TiLi₂TeO₆ in Pnn2; HSE06; calculated least direct gap 4.23 eV; calculated band gap with spin-orbit coupling 4.23 eV; vs measured: band gap 3.67 eV
CsZnF3 in P63/mmc; HSE06; calculated least direct gap 7.28 eV
Ni₂TlS₃ in R3̄m; HSE06; calculated least direct gap 1.34 eV
rock-salt TlBr in Fm3̄m; HSE06; calculated least direct gap 2.71 eV; vs measured: TlBr (Pm-3m): smallest direct gap 3.05 eV (optical)
ZrNCl in P4/nmm; r²SCAN; calculated least direct gap 2.72 eV; vs measured: ZrNCl (R-3m): smallest direct gap 3.4 eV (at an unstated temperature, by optical absorption)
Cs2BiReO6 in R3m; HSE06; calculated least direct gap 3.95 eV
CdMg₂As₂ in P3̄m1; r2SCAN+rVV10; calculated least direct gap 0.96 eV
La5LuF18 in P1; HSE06; calculated least direct gap 9.77 eV
InCa₂S₂I₃ in C2/m; r2SCAN+rVV10; calculated least direct gap 2.40 eV
β-CrHgO₄; HSE06; calculated least direct gap 2.73 eV
Cu₂Ca₃O₅ in Immm; rev-vdW-DF2; calculated least direct gap 0.38 eV
cubic AlKO₂; r²SCAN; calculated least direct gap 3.71 eV
kesterite Cu2CdGeS4 in I-4; HSE06; calculated least direct gap 1.62 eV; vs measured: Cu2CdGeS4 (orthorhombic, Pmn21): band gap 2.05 eV
CuPmOSe in P4/nmm; HSE06 (remark: 4f levels left out); calculated least direct gap 2.64 eV
PbZrS3 in Pnma; PBEsol; calculated least direct gap 1.07 eV; calculated band gap with spin-orbit coupling 1.05 eV
CsTlN₂O₆ in Pmm2; HSE06; calculated least direct gap 4.95 eV
half-Heusler MgNaP; HSE06; calculated least direct gap 2.38 eV
LiBO₂ in Cmc2₁; HSE06; calculated least direct gap 9.06 eV; density 3.00 g/cm³; energy above competing phases 72 meV/atom; vs measured: LiBO2 (P21/c): optical gap 7.56 eV (vacuum-UV transmission cutoff), density 2.18 g/cm³
AlZnAsSe in Pmm2; HSE06; calculated least direct gap 1.85 eV; density 4.43 g/cm³; energy above competing phases 48 meV/atom
K₂MoO₆C in C2; PBEsol; calculated least direct gap 4.59 eV
InMgAgBr₆ in P312; HSE06; calculated least direct gap 3.17 eV
zinc-blende MgTe; r2SCAN+rVV10; calculated least direct gap 3.10 eV; vs measured: band gap 3.6 eV
Zn₂SrO₃ in Cmc2₁; HSE06; calculated least direct gap 3.31 eV; density 5.16 g/cm³; energy above competing phases 7 meV/atom
BiAg₂NaCl₆ in R3̄; r2SCAN+rVV10; calculated least direct gap 3.55 eV
WSnPd₂S₄ in I4̄2m; HSE06; calculated least direct gap 0.65 eV
NH4GaF4 in I-4c2; HSE06; calculated least direct gap 8.03 eV
Pb2YSbO6 in R3; HSE06; calculated least direct gap 4.11 eV
BiLiS₂ in C2/m; HSE06; calculated least direct gap 1.36 eV
Na₆Nb₃SbO₂₈P₆ in P1; HSE06; calculated least direct gap 3.29 eV; calculated band gap with spin-orbit coupling 3.27 eV
Mg(NH2)2 in Ibam; HSE06; calculated least direct gap 4.14 eV
ThLi₂P₂ in P3̄m1; HSE06+D3; calculated least direct gap 1.81 eV; calculated band gap with spin-orbit coupling 1.55 eV; density 5.28 g/cm³; energy above competing phases 29 meV/atom
HgIn2S4 in Fd-3m; HSE06; calculated least direct gap 1.78 eV; vs measured: smallest direct gap 1.75 eV (optical reflection)